Sr$_{4}$ZnCdGe$_{4}$O$_{2}$S$_{12}$ in P-4 / DFT-r2SCAN / volume: 23.7 Å³/atom
UBi (uranium monobismuthide) in Fm-3m / DFT-r2SCAN / volume: 34.5 Å³/atom; vs experimental value: volume 32.22 Å³/atom (diffraction)
triclinic C₁₂H₁₂Br₂Cl₂AuN₂ in P1̄, #2 / rVV10 / volume: 12.2 Å³/atom
Tl$_{2}$SnCl$_{6}$ (thallium hexachlorostannate) in Fm-3m, (001)-plane biaxial strain: +0.75% / DFT-PBEsol (remark: without LO-TO splitting) / highest phonon wavenumber at q = 0 (without LO–TO splitting): 306 cm^-1
HfZrAsP in P-6m2 / DFT-r2SCAN / volume: 19.1 Å³/atom
In6WO12 in R-3 / TPSS / volume: 12.6 Å³/atom; vs experimental value: volume 12.19 Å³/atom (diffraction)
KH$_{2}$PO$_{3}$Se in Cm / MACE-MPA-0 (machine-learned potential) / compression modulus: 20 GPa
ordered CdTe$_{0.75}$S$_{0.25}$ in Pm-3m / DFT-PBEsol / enthalpy of formation: -0.26 eV atom⁻¹